Calculated properties

Q: What does DFT (LDA) give for ordered Mo0.5W0.5S2 (P-6m2, No. 187)?
A: The volume is 17 Å³ per atom.

Task: estimate the DFT (PBEsol) result for TiWCN (P3m1).
Answer: volume 10 Å³ per atom

Q: What does SevenNet-l3i5 (machine-learned potential) give for ordered PbZr0.5Hf0.5O3 (P4mm, No. 99)?
A: The volume is 15 Å³ per atom.

Q: What does DFT (PBEsol) give for Al2CS (R3m, No. 160) (+0.5% uniaxial strain along [1-100])?
A: The volume is 15 Å³ per atom.

Task: estimate the DFT (PBEsol) result for ordered In0.4Al0.6P (Imm2, No. 44) (-1% biaxial strain in the (100) plane).
Answer: volume 22 Å³ per atom

Task: estimate the DFT (r2SCAN) result for Hf2ZrGeO8 (Cm, No. 8).
Answer: volume 14 Å³ per atom

Task: estimate the vdW-DF-cx result for MgZnO2 (P3m1).
Answer: volume 10 Å³ per atom

Q: What does AM05 give for ordered MgSn0.5Ge0.5O3 (R3, No. 146)?
A: The volume is 11 Å³ per atom.

Q: What does DFT (r2SCAN) give for B20 rhodium silicide?
A: The volume is 13 Å³ per atom.
In experiments on RhSi (P21/c), the volume is 13.04 Å³/atom (diffraction).

Q: What does DFT (PBE) give for ordered NiSi0.75Ge0.25 (Pm, No. 6)?
A: The volume is 13 Å³ per atom.

Task: estimate the DFT (PBE) result for L11 NiCu.
Answer: volume 11 Å³ per atom

Task: estimate the PBE+D3(BJ) result for ordered AlSb0.5As0.5 (Pmn21, No. 31).
Answer: volume 26 Å³ per atom

Q: What does PET-OMAD-S (machine-learned potential) give for ordered Hf0.5Zr0.25Ti0.25O2 (Cm, No. 8)?
A: The volume is 10 Å³ per atom.

Q: What does DFT (PBEsol) give for B20 RuGe (P213, No. 198)?
A: The volume is 14 Å³ per atom.

Q: What does PET-OMat-S (machine-learned potential) give for PbCdS2 (P3m1, No. 156)?
A: The volume is 31 Å³ per atom.

Q: What does PBE+D3(BJ) give for matlockite-type BaFCl (P4/nmm, No. 129) (+1.6% biaxial strain in the (001) plane)?
A: The volume is 24 Å³ per atom.
As measured, unstrained BaFCl (P4/nmm) has a volume of 23.25 Å³/atom (diffraction).

Q: What does DFT (LDA) give for Ti3ZrO8 (P-4m2)?
A: The volume is 10 Å³ per atom.

Task: estimate the PET-OMat-S (machine-learned potential) result for KLaSn2O6 (Amm2, No. 38) (-1% biaxial strain in the (010) plane).
Answer: volume 14 Å³ per atom

Q: What does DFT (PBE) give for cubic double perovskite strontium chromium rhenium oxide (-1.5% biaxial strain in the (111) plane) (remark: doubtful)?
A: The volume is 12 Å³ per atom.

Q: What does DFT (PBE) give for CoAg (Pm-3m, No. 221)?
A: The volume is 14 Å³ per atom.

Task: estimate the DFT (LDA) result for Hg6S5Se (P3m1, No. 156).
Answer: volume 25 Å³ per atom

Q: What does rVV10 give for SiSI2 (C2/m, No. 12) (+3% uniaxial strain along [010])?
A: The volume is 33 Å³ per atom.

Task: estimate the DFT (PBE) result for KScHf2O6 (Amm2, No. 38).
Answer: volume 14 Å³ per atom

Task: estimate the DFT (PBEsol) result for B2 CoAl (Pm-3m).
Answer: volume 11 Å³ per atom

Q: What does DFT (r2SCAN) give for SnCdS2 (P4/mmm, No. 123)?
A: The volume is 22 Å³ per atom.

Task: estimate the DFT (PBEsol) result for Ta2W2Mo3 (C2/m) (-2.4% biaxial strain in the (001) plane).
Answer: volume 16 Å³ per atom

Task: estimate the DFT (PBEsol) result for AuSbTe2O8 (P2, No. 3).
Answer: volume 15 Å³ per atom

Q: What does DFT (LDA) give for Pb3ZrTi2O9 (P4mm, No. 99) (-1% uniaxial strain along [001])?
A: The volume is 13 Å³ per atom.

Task: estimate the r²SCAN+SOC result for technetium trioxide (Pm-3m, No. 221).
Answer: volume 13 Å³ per atom

Task: estimate the SevenNet-l3i5 (machine-learned potential) result for Hf3TiN4 (Pm-3m) (+1.5% uniaxial strain along [111]).
Answer: volume 11 Å³ per atom

Q: What does Buckingham (force field) give for anatase TiO2 (I41/amd) (-3% biaxial strain in the (100) plane)?
A: The volume is 11 Å³ per atom.
Experiment gives unstrained TiO2 (I41/amd) a volume of 11.37 Å³/atom (298 K, diffraction).

Task: estimate the DFT (LDA) result for ordered In0.5Ga0.5Sb (P3m1, No. 156) (-3% biaxial strain in the (10-10) plane).
Answer: volume 30 Å³ per atom